When trigonal GeSb$_{4}$Te$_{7}$ is calculated with HSE06@PBE (remark: doubtful: the step to a band edge, which was taken from another method's bands, may not hold here), the calculated energy band gap is 0.3 eV. In the lab, GeSb4Te7 (amorphous) shows an optical gap of 0.5 eV (film, optical transmission).
We ran DFT (PBE) on rutile HfO$_{2}$ (P4$_{2}$/mnm, no. 136) (biaxially strained by +1.5% in the (001) plane) and found that its strain energy per atom is 6.093 meV per atom and its mean in-plane stress (negative in compression) is 5.100 GPa.
When Zn$_{11}$FeHf$_{3}$Tb (P4mm, no. 99) is calculated with DFT (PBE), the mean atomic volume is 17 Å³/atom.
We ran DFT (PBE) on AgScSe2 (P4/mmm) and found that its heat of formation is -0.9 eV atom⁻¹.
We ran DFT (PBE) on CoCu3Al8 (C2) (remark: doubtful: it includes the strain energy of another functional's geometry) and found that its heat of formation is -0.2 eV atom⁻¹.
When AlRuCe$_{2}$O$_{6}$ (P4/mmm, no. 123) is calculated with DFT (PBEsol), the near-E$_{F}$ spin polarization is 81.98 % and the largest atomic spin magnetic moment is 0.802 μ_B.
When VCdAgO$_{4}$ (Pnma, no. 62) (uniaxial strain ε = -3.6% along [001]) is calculated with DFT (PBE), the first-shell O bond distance (max.) is 1.790 Å and the mean transverse strain ε$_{trans}$ is 1.322 %.
When Bi (P4/nmm, no. 129) (under 0.5 GPa pressure) is calculated with MACE-MPA-0 (machine-learned potential), the mean atomic volume is 34 Å³/atom. When Bi (R-3m) at ambient pressure is measured, the volume is 35.38 Å³/atom (diffraction).